{"compound": "HgZn3Se2Te2", "space_group": "R3m", "system": "+1% axial strain in the [1-100] direction", "method": "Stillinger-Weber (force field)", "volume [Å³/atom]": 26.7}
{"compound": "rock-salt NbC", "space_group": "Fm-3m", "method": "DFT-PBEsol", "volume [Å³/atom]": 11.0, "experiment": "volume = 11.16 Å³/atom (diffraction)"}
{"compound": "Ru2CuAl3", "space_group": "Amm2", "method": "DFT (LDA)", "volume [Å³/atom]": 13.1}
{"compound": "CsAgMgTe2", "space_group": "I-4m2", "system": "+1.5% axial strain in the [100] direction", "method": "r2SCAN+rVV10", "volume [Å³/atom]": 33.2}
{"compound": "RbCdClBr2", "space_group": "P21/m", "system": "(001) biaxial strain, ε = -0.75%", "method": "DFT-PBEsol", "volume [Å³/atom]": 31.4}
{"compound": "Ir3Ge", "space_group": "I4/mcm", "method": "DFT (LDA)", "volume [Å³/atom]": 13.9}
{"compound": "ScGaAlN3", "space_group": "I4mm", "system": "-0.8% uniaxial strain along [001]", "method": "DFT (r2SCAN)", "volume [Å³/atom]": 9.8}
{"compound": "TaGeSi", "space_group": "Fdd2", "method": "DFT-PBEsol", "volume [Å³/atom]": 15.1}
{"compound": "HfW", "space_group": "P21/m", "method": "DFT (LDA)", "volume [Å³/atom]": 17.5}
{"compound": "Cs2Sn2Cl5I", "space_group": "Amm2", "method": "DFT (LDA)", "volume [Å³/atom]": 34.0}
{"compound": "ZnTe (zinc telluride)", "space_group": "P3m1", "method": "Stillinger-Weber (force field)", "volume [Å³/atom]": 28.4, "experiment": "ZnTe (F-43m): volume = 28.22 Å³/atom (diffraction)"}
{"compound": "NbRh2Cu", "space_group": "Fm-3m", "method": "HISS+SOC", "volume [Å³/atom]": 14.0}
{"compound": "BaLiCu2", "space_group": "R3m", "method": "DFT (r2SCAN)", "volume [Å³/atom]": 23.1}
{"compound": "Ga2O3 (gallium oxide)", "space_group": "R3m", "method": "DFT-PBEsol", "volume [Å³/atom]": 10.3, "experiment": "Ga2O3 (C2/m): volume = 10.44 Å³/atom (273 K, diffraction)"}
{"compound": "KSnH", "space_group": "Ama2", "method": "PET-OMAD-S (machine-learned potential)", "volume [Å³/atom]": 26.6}
{"compound": "BaMg4Pb2Si", "space_group": "P4/mmm", "method": "HSE12", "volume [Å³/atom]": 27.0}